DFT results

compound  space group  measured  theory  result
NaBiTi2O6  R3  Na0.5Bi0.5TiO3 (alloy, R3c): optical gap 3.03 eV (ceramic, UV-visible)  DFT-HSE06  theoretical band gap Eg 4.2 eV
CeP5  P2_1/m  -  the Hubbard-I limit (on PBEsol, with multiplets scaled to measurement)  Hubbard-I f-ion valence 3; Hubbard-I charge-transfer energy ΔCT (filled bands → f shell) 4.1 eV
Zr2Pt  Fd-3m  -  DFT-r2SCAN  D_calc 10.04 g cm⁻³; ΔE vs. competing phases 36 meV per atom; cohesive energy of the solid 6.48 eV/atom; density of states at the Fermi energy 0.63 per eV per atom
InSCl  Pmmn  -  DD-RSH-CAM with spin-orbit coupling  theoretical energy by which the lowest direct gap exceeds the band gap with the DD-RSH-CAM functional 0.00 eV
ZrBeSi  P-6m2  -  phonons alone in r2SCAN, at 300 K  r2SCAN electron mean free path at 300 K 39.6 nm
LGSe  I-42d  LiGaSe2 (Pna21): density 4.24 g/cm³ (single crystal, calculated from X-ray cell)  DFT-r2SCAN  D_calc 4.17 g cm⁻³; ΔE vs. competing phases -83 meV per atom; cohesive energy of the solid 3.43 eV/atom
Sr4SnS5  I4/mmm  -  DFT-HSE06  theoretical Eg (direct) 1.16 eV; D_calc 3.88 g cm⁻³; ΔE vs. competing phases 27 meV per atom
BeP2O6  Cc  -  r2SCAN+rVV10  ΔE vs. competing phases 36 meV per atom